## kagome Fe$_{3}$Sn$_{2}$ in R$\bar{3}$m
optB88-vdW results
a-axis lattice constant: 5.325 Å
cell parameter along the c axis: 19.766 Å
experiment: a = 5.344, c = 19.845 Å (rhombohedral)

## Ca3Cr2Si3O12 in Ia-3d
r²SCAN0 results
a-axis lattice constant: 11.945 Å
experiment: a = 11.996 Å (uvarovite, synthetic end member)

## γ-Ni$_{2}$SiO$_{4}$
AM05 results
a-axis lattice constant: 8.022 Å
experiment: a = 8.044 Å (spinel, single crystal, single-crystal X-ray diffraction)

## BiPS$_{4}$ in Ibca
vdW-DF3-opt2 results
a-axis lattice constant: 10.937 Å
lattice parameter b: 10.676 Å
cell parameter along the c axis: 19.357 Å
experiment: a = 10.601, b = 11.112, c = 19.661 Å (diffraction, on the paper's own axes)